DFT-r2SCAN predicts that BaLa₃As₃S (space group Cmcm, No. 63) has a D_calc of 5.52 g/cm3, a decomposition energy ΔEd (compound minus competing phases) of 52 meV atom⁻¹ and a cohesive energy of the solid of 5.11 eV per atom.

DFT-r2SCAN predicts that strontium oxide (Sr₅O₃) (space group P4/nmm, No. 129) has a D_calc of 3.63 g/cm3, a decomposition energy ΔEd (compound minus competing phases) of 26 meV atom⁻¹, a cohesive energy of the solid of 4.39 eV per atom and a DOS at EF of 0.21 per eV per atom.

r2SCAN+U gives indium titanium ruthenium oxide (InTi₂RuO₅) (space group Pmma, No. 51) (no spin) a formation energy of -2.44 eV per atom.

r2SCAN+rVV10 gives GeSb₄Se₄ (space group R3̄m, No. 166) a magnetic moment per atom of 0.00 μB per atom.

DFT-r2SCAN gives intermetallic SrRhAl (space group Imma, No. 74) a magnetic moment per atom of 0.00 μB per atom.

DFT-r2SCAN predicts that AuGeN (space group P21/m) has a V/N of 15.1 Å3/atom.

r2SCAN+U predicts that nickel titanium molybdenum oxide (NiTiMoO₆) (space group Pbcn, No. 60) has a V/N of 10.5 Å3/atom.

r2SCAN+rVV10 predicts that CaZrSe3 (space group Cmcm) has a D_calc of 5.02 g/cm3, a decomposition energy ΔEd (compound minus competing phases) of 54 meV atom⁻¹ and a cohesive energy of the solid of 5.08 eV per atom.

a Pourbaix diagram (r2SCAN+U, with tabulated energies of ions and oxides) gives manganese hafnium oxide (Mn₂HfO₆) (space group P3̄1m, No. 162) a maximum percentage of non-O, non-H atoms lost to dissolution or gas evolution at pH 14 from 0.6 to 1.5 V of 67 %, a PBR based on oxygen-containing solid products at the largest decomposition driving force (pH 14, 0.6 to 1.5 V) of 0.40 and a max. ΔG_pbx (pH 14, 0.6 to 1.5 V) of 0.13 eV per atom.

r2SCAN+rVV10 predicts that Fe₃GeTe₂ (FGT) (space group P6₃/mmc, No. 194) has a magnetic moment per atom of 1.16 μB per atom. In experiments on it, the saturation moment per atom is 0.7391 μB (2 K, vibrating-sample magnetometry).

DFT-r2SCAN predicts that monoclinic lutetium oxyfluoride has a G of 62 GPa and a modulus of elasticity of 163 GPa.

r2SCAN+rVV10 gives Zn3InBi3 (space group P3) a formation energy of 0.01 eV per atom.

DFT-r2SCAN predicts that Ti₄O₄N (space group I4/m, No. 87) has a formation energy of -2.76 eV per atom.

DFT-r2SCAN gives NiV₂O₆ (nickel metavanadate) (space group P2₁/c, No. 14) a V/N of 10.1 Å3/atom. Experiment gives NiV2O6 (P-1) a volume of 10.88 Å³/atom (diffraction).

DFT-r2SCAN predicts that ordered Sc₀.₂Ga₀.₈N (space group Cmc2₁, No. 36) has a formation energy of -0.88 eV per atom.

DFT-r2SCAN gives vanadium cobalt nickel silicide (V₃CoNi₂Si₃) (space group Pnma, No. 62) a formation energy of -0.59 eV per atom.